| Crystal | Symmetry | Case | Theory | Result | lab value |
|---|---|---|---|---|---|
| Cu2 O4 Sr1 | I41/a | - | r2SCAN | G 48 GPa; Young modulus 126 GPa | - |
| Bi2MnTe4 (manganese bismuth telluride) | R-3m | - | optB88-vdW | calculated energy gap 0.55 eV | band gap = 0.17 eV (single crystal, 30 K, infrared interband onset) |
| BaCr2O4 | Pmmn | - | HSE06 | calculated direct gap E_g^dir 4.11 eV; ρ 5.42 g/cc; energy above the convex hull of competing phases -82 meV per atom | BaCr2O4 (orthorhombic): density = 4.9 g/cm³ |
| Mo12 Nb1 O48 Sc7 | P1 | - | r2SCAN | E_f -2.61 eV/atom | - |
| In3 Se2 Te2 | P-3m1 | - | r2SCAN+rVV10 | G 12 GPa; Young modulus 32 GPa | - |
| Ag1 Nb1 Rb2 S4 | Fddd | - | HSE06 | calculated direct gap E_g^dir 3.15 eV | - |
| Al1 Au1 S2 | P3m1 | - | r2SCAN | E_f -0.68 eV/atom | - |
| Si4 Ti3 (114) | Cmcm | - | r2SCAN | E_surf 1.34 J m-2 | - |
| B1 Fe1 Nb1 (21-31) | P-62m | - | r2SCAN | E_surf 3.32 J m-2 | - |
| Mg6 Ni1 (111) | Cmcm | spin-unpolarized | r2SCAN | work function 3.76 eV | - |
| Bi1 In1 O4 | P2/c | - | r2SCANh | E_f -1.27 eV/atom | - |
| AgCSO3F3 (silver triflate) | R-3 | - | an optimally tuned hybrid (PBE-based, with a spin-orbit correction) | calculated smallest vertical gap minus fundamental gap at the optimally tuned hybrid level 0.61 eV | - |
| alpha-potassium erbium tungstate | - | neutral missing O atom (v_{O}) | r2SCAN with the RPA's correction | formation energy of a neutral O vacancy including the random phase approximation correction 5.54 eV | - |
| Sb1 Se4 Te1 | P2/m | - | optB86b-vdW | calculated energy gap 0.00 eV | - |
| alpha-zinc pyrophosphate | - | - | HSE06 | calculated direct gap E_g^dir 6.10 eV | - |
| Al2 Fe5 Ga1 | I4/mmm | - | OFR2 | E_f -0.15 eV/atom | - |